First-principles data

MgZnSSe (P3m1) (+0.8% uniaxial strain along [0001]) was studied in DFT-PBEsol (remark: without LO-TO splitting), where its highest Γ-point phonon frequency equals 349 cm⁻¹.
wurtzite aluminum nitride (P6₃mc, #186) was studied in revPBE (remark: without LO-TO splitting), where its highest Γ-point phonon frequency equals 702 cm⁻¹. Experimentally, AlN (F-43m) has a highest zone-centre phonon of 646 cm⁻¹ (film, infrared spectroscopic ellipsometry).